formula, space group, case, method, remark, result, experiment
monoclinic ScAl₃N₄, #8, -, r²SCAN, -, formation energy from the elements -1.62 eV atom⁻¹, -
orthorhombic Y₂AuAl, #38, -, "r2SCAN, for the best-conducting or the mean polarisation", above a zero of ε1 at 3.38 eV that is too damped to count, lowest plasmon resonance energy (max-conductivity or avg. polarization) 12.72 eV, -
Ba2LuBiO6, R-3, -, r2SCAN0, -, volume 15.2 Å³ per atom, -
hexagonal Hf₂ZnN, #194, -, r2SCAN+rVV10, -, volume 15.4 Å³ per atom, -
hexagonal GaTe, #194, -, "AMSET without the carriers' screening of phonons (r2SCAN's bands fitted to HSE06's, with spin-orbit coupling)", -, "ratio of POP to total scattering rate for electrons in the pristine crystal at T = 300 K 93 %; thermoelectric power factor (PF) anisotropy ratio, best/worst axis, with electron doping optimised for the best axis (AMSET, T = 300 K) 1.1; peak n-type thermoelectric power factor S²σ at 300 K along the most favorable axis, from AMSET 19.0 μW/(cm K²); electrical conductivity at an electron concentration of 10¹⁹ cm⁻³ and 300 K (AMSET) 275 S/cm; μe (n = 10¹⁹ cm⁻³, 300 K, AMSET) 172 cm² V⁻¹ s⁻¹", -
monoclinic Mg₆SeS₅, #12, -, r²SCAN, -, high-frequency dielectric constant ε∞ (r2SCAN) 5.04, -
cubic Y₄PdZn, #216, -, r²SCAN, -, root-mean-square band velocity at EF 1.59 10⁵ m/s; a-axis plasma energy ħω_p 1.51 eV; Drude plasma frequency for E ∥ b 1.51 eV; plasma frequency along the c axis 1.51 eV, -
monoclinic LaAs₂, #14, -, HSE, -, volume 25.1 Å³ per atom, "LaAs2 (Cc): volume = 24.90 Å³/atom (295 K, diffraction)"
Sc3ZrN3, C2/m, spin-orbit: if heavy, anisotropic Eliashberg theory in r2SCAN, -, "anisotropic Migdal–Eliashberg critical temperature Tc (r²SCAN, SOC-corrected where applicable) 2.2 K", -
La3AlO6, Cmc21, -, r2SCAN+rVV10, -, total magnetic moment per atom 0.00 μ_B/atom, -
orthorhombic Al₅As₃Se₃, #25, -, DD-RSH-CAM with spin-orbit coupling, -, "calculated DD-RSH-CAM direct–fundamental gap difference Eg,dir − Eg 0.00 eV", -
orthorhombic BaB₄O₇, #31, -, HSE, -, formation energy from the elements -2.71 eV atom⁻¹, -